Calculated properties

orthorhombic Ga4As3Bi (Pmm2) by CHGNet 0.3.0 (machine-learned potential) => atomic volume 25.9 Å³ per atom
hexagonal K3Na3MnO4 (potassium sodium manganese oxide) (P63mc) by PBE+U => atomic volume 16.8 Å³ per atom
h-ZrRuP (P-62m) by PET-OMat-S (machine-learned potential) => atomic volume 15.3 Å³ per atom
WMoN2 (P-3m1), +1% biaxial strain in the (0001) plane by MACE-MPA-0 (machine-learned potential) => atomic volume 10.1 Å³ per atom
NbReS4 (R3m), at 1.5 GPa by PBE+D3(BJ) => atomic volume 16.9 Å³ per atom
rock salt lead selenide by DFT (PBEsol) => atomic volume 28.4 Å³ per atom [experiment: volume 28.67 Å³/atom (298 K, diffraction)]
tetragonal TaNiAl2 intermetallic (I4/mmm) by DFT (PBE) => atomic volume 14.9 Å³ per atom
orthorhombic ordered Pt3Li3ZnSn0.5Ge0.5 (Fmm2) by DFT-LDA => atomic volume 13.9 Å³ per atom
B1 sodium chloride by DFT (PBE) => atomic volume 23.1 Å³ per atom [experiment: volume 21.99 Å³/atom (293 K, diffraction)]
MoSTe (R3m), -1.2% biaxial strain in the (0001) plane by vdW-DF-cx => atomic volume 20.9 Å³ per atom
tetragonal Pb3ZrTi2O9 (lead zirconium titanium oxide) (P4mm) by SevenNet-l3i5 (machine-learned potential) => atomic volume 14.5 Å³ per atom
tetragonal ordered BaZr0.5Hf0.5O3 (P4/mmm) by r2SCAN meta-GGA => atomic volume 14.7 Å³ per atom
monoclinic ordered MoSeTe0.25S0.75 (Cm), uniaxial strain ∥ [100]: +1% by PBE+D3(BJ) => atomic volume 19.6 Å³ per atom
wurtzite beryllium selenide (P63mc), +1.5% (0001) biaxial strain by GFN1-xTB (tight binding) => atomic volume 17.5 Å³ per atom
orthorhombic K2VS2O7 (P21212) by PBE+U => atomic volume 16.5 Å³ per atom
tetragonal sodium hydrogen sulfide (NaSH) (P4/nmm) by PET-OMAD-S+D3(BJ) (machine-learned potential) => atomic volume 16.9 Å³ per atom